Simulation summary

optB88-vdW run on Ge3In2Te6 (No. 166) (remark: doubtful: it includes the strain energy of another functional's geometry) finished: formation energy = -0.16 eV/atom
r2SCAN meta-GGA run on hexagonal iron germanide, uniaxial strain ε = -3% along [0001] finished: net magnetic moment = 1.07 μB/atom; vs measured: unstrained FeGe (cubic B20, P213): saturation moment per atom = 0.5 μB